DFT results

Pb2Pd (I4/mcm, no. 140) by revPBE => lattice constant a 7.076 Å, lattice constant c 5.991 Å; vs experimental value: a = 6.84, c = 5.82 Å (CuAl2 type (C16))
weissbergite (TlSbS2) (P-1), on the r2SCAN+rVV10 structure by evGW0 => computed least direct gap 2.27 eV; vs experimental value: smallest direct gap = 1.69 eV (300 K, reflectivity)
pyrochlore O7Ti2Y2 by BLYP (remark: without LO-TO splitting) => top optical phonon 734 cm-1
cementite (CFe3) (Pnma, no. 62) by r²SCAN+D3 => spin moment of Fe 2.43 μB
CsCl-type TmZn by r²SCAN, at 300 K with vibrations => volume 21.4 Å³/atom; vs experimental value: volume = 21.70 Å³/atom (diffraction)
brownmillerite Co2O5Sr2 (Ima2, no. 46) by HSE06+D3 => computed band gap 2.65 eV
B6Ca (Pm-3m, no. 221) by GGA-PBEsol => isotropic shear modulus 84.0 GPa, isotropic Young's modulus 213 GPa, isotropic Poisson's ratio 0.269, elastic constant C11 444 GPa, elastic constant C12 8.2 GPa, elastic constant C13 8.2 GPa; vs experimental value: Young's modulus = 451 GPa (B6Ca type)
xenotime YPO4 (I41/amd) by HSE (remark: without LO-TO splitting) => top optical phonon 1074 cm-1; vs experimental value: highest zone-centre phonon = 1056 cm⁻¹ (295 K, micro-Raman)
BaNd2ZnO5 (I4/mcm) by GGA-PBEsol => lattice constant a 6.718 Å, lattice constant c 11.497 Å; vs experimental value: a = 6.76, c = 11.546 Å (tetragonal, x-ray powder Rietveld refinement)
rock salt EuSe (Fm-3m, no. 225) by r²SCAN+D4 => TO phonon at Γ 137 cm⁻¹; vs experimental value: zone-centre TO phonon = 134 cm⁻¹ (cubic, 2 K, IR measurement)
layered perovskite Sr2RuO4 (I4/mmm) by rVV10 => lattice constant a 3.905 Å, lattice constant c 12.922 Å; vs experimental value: a = 3.87, c = 12.74 Å (K2NiF4 type)
ClO8Pb2Se2V (P2_1, no. 4) by vdW-DF-cx => energy of formation -1.41 eV/atom
Ge3Lu5 (P6_3/mcm, no. 193) by HSE => volume 23.3 Å³/atom
CuH (P63mc) by vdW-DF3-opt2 => energy of formation 0.12 eV/atom; vs experimental value: formation enthalpy = 5.1 kcal/mol (298 K)
Bi4Si3O12 (I-43d) by B3LYP => static permittivity 14.4; vs experimental value: static permittivity = 13.7 (eulytite, single crystal, 298 K)
double perovskite Cs2NaFeCl6 (Fm-3m), on the r2SCAN+U+rVV10 structure by r²SCAN0 => computed band gap 4.34 eV; vs experimental value: optical gap = 2.1 eV (roughly, at room temperature, by optical absorption and photoluminescence, on a single crystal)
ScPd (Pm-3m) by HSE => volume 17.9 Å³/atom; vs experimental value: volume = 17.69 Å³/atom (diffraction)
tetragonal Si2U by SCAN => spin moment of U 2.01 μB
Bi2O6Sr (P-31m, no. 162) by revPBE+D3 => volume 16.2 Å³/atom; vs experimental value: volume = 15.77 Å³/atom (diffraction)
Ba3Cr2O8 (R-3m) by HSE06+D3 => energy of formation -2.55 eV/atom
sulvanite (Cu3S4V), using the r²SCAN-relaxed structure by r²SCAN with spin-orbit coupling => computed band gap 1.16 eV; vs experimental value: band gap = 1.3 eV (infrared absorption edge)
CdSiO3 (P21/c) by HSEsol => volume 12.4 Å³/atom; vs experimental value: volume = 12.62 Å³/atom (293 K, diffraction)
AlF6LiSr (LiSAF) by MS2 => elastic constant C33 105 GPa, elastic constant C44 45.3 GPa, elastic constant C66 34.5 GPa
rock-salt AgF (Fm-3m) by HSE => highest phonon at Γ with LO-TO splitting 290 cm⁻¹, LO phonon at Γ 290 cm⁻¹; vs experimental value: zone-centre LO phonon = 9.6 THz (NaCl structure)